DFT results

Within HSE06+D3, B3 BeTe is found to have a bulk modulus of 67 GPa. Experimentally, it has a bulk modulus of 66.8 GPa. Within SCAN, Ti2AlN (space group P63/mmc) is found to have a bulk modulus of 168 GPa. In experiments on it, the bulk modulus is 169 GPa (MAX phase). bcc Ta was studied in MS2, where its bulk modulus equals 209 GPa. In experiments on it, the bulk modulus is 196.3 GPa. Within DFT (LDA), BeAlSiO4(OH) (space group P21/c) is found to have a bulk modulus of 156 GPa. When it is measured, the bulk modulus is 159 GPa (euclase, single crystal, isothermal, pressure derivative assumed 4, static compression). Within DFT (LDA), fcc Ir (space group Fm-3m) is found to have a bulk modulus of 408 GPa. Measurements on Ir (Fm-3m) find a bulk modulus of 326 GPa (powder, synchrotron XRD in diamond anvil cell). wulfenite (PbMoO4) (space group I4_1/a) was studied in hybrid DFT (HSE06), where its bulk modulus equals 70 GPa. Experiment gives it a bulk modulus of 72.4 GPa (wulfenite, single crystal, 298 K, adiabatic). Within rev-vdW-DF2, C15 NbCr2 (space group Fd-3m) is found to have a bulk modulus of 236 GPa. As measured, it has a bulk modulus of 229.4 GPa (experiment quoted from Chu et al. 1995). dwornikite (NiSO4·H2O) was studied in DFT-PBEsol, where its bulk modulus equals 70 GPa. Experimentally, NiSO4·H2O (C2/c) has a bulk modulus of 63.4 GPa (single crystal, single-crystal XRD in a diamond-anvil cell to 2.3 GPa). Within revPBE, B2 TmCd is found to have a bulk modulus of 56 GPa. Within revPBE, hexagonal La2O3 (space group P-3m1) is found to have a bulk modulus of 107 GPa. Experiment gives it a bulk modulus of 113 GPa (powder, high-pressure equation of state). PdCrO2 delafossite was studied in BLYP, Reuss's bound, as under hydrostatic pressure, where its bulk modulus equals 145 GPa. Within PET-OMat, Reuss's bound at 300 K, on a structure that the potential relaxed and DFT didn't, cubic BaF2 is found to have a bulk modulus of 48 GPa. As measured, BaF2 (Fm-3m) has a bulk modulus of 57 GPa (cubic, 293 K, polycrystal average from single-crystal data). Within r2SCAN+D4, Reuss's bound, as under hydrostatic pressure, monoclinic CaSi2O5 is found to have a bulk modulus of 177 GPa. Measurements on it find a bulk modulus of 178.2 GPa (titanite structure, A2/a, isothermal, high-pressure phase, K' fixed at 4, high-pressure X-ray diffraction). Within DFT (LDA), half-Heusler HfNiSn (space group F-43m) is found to have a bulk modulus of 150 GPa. Within rVV10, monoclinic Cu6Sn5 is found to have a bulk modulus of 76 GPa. Experiment gives Cu6Sn5 (C2/c) a bulk modulus of 84.4 GPa (ultrasonic pulse-echo). Within BLYP, inyoite (CaB3O3(OH)5·4H2O) is found to have a bulk modulus of 21 GPa. Within rVV10, face-centered cubic Pd is found to have a bulk modulus of 159 GPa. As measured, Pd (Fm-3m) has a bulk modulus of 195.4 GPa (0 K, low-temperature limit). Within r2SCAN, Reuss's bound, as under hydrostatic pressure, BaV2O6·H2O (space group P212121) is found to have a bulk modulus of 31 GPa. magnesite (MgCO3) was studied in vdW-DF3-opt2, where its bulk modulus equals 112 GPa. In experiments on it, the bulk modulus is 103 GPa (calcite structure, powder, 300 K, high-pressure synchrotron XRD). spinel CdCr2Se4 (space group Fd-3m) was studied in rev-vdW-DF2, where its bulk modulus equals 70 GPa. Experimentally, it has a bulk modulus of 81 GPa (powder, 300 K, synchrotron XRD in helium). layered LiCoO2 was studied in optB88-vdW, where its bulk modulus equals 153 GPa. Experiment gives LiCoO2 (R-3m) a bulk modulus of 149 GPa (powder, high-pressure X-ray diffraction). gamma TiAl was studied in OFR2, where its bulk modulus equals 123 GPa. Experiment gives TiAl (γ, P4/mmm) a bulk modulus of 111 GPa. Within vdW-DF-cx, crednerite (CuMnO2) is found to have a bulk modulus of 120 GPa. In experiments on it, the bulk modulus is 116 GPa (monoclinic distorted delafossite, powder, synchrotron XRD in diamond anvil cell). Within r2SCAN0, Reuss's bound, as under hydrostatic pressure, C1 Co1 O3 (space group R-3c) is found to have a bulk modulus of 135 GPa. Measurements on it find a bulk modulus of 125 GPa (calcite structure, powder, 300 K, high-pressure energy-dispersive XRD).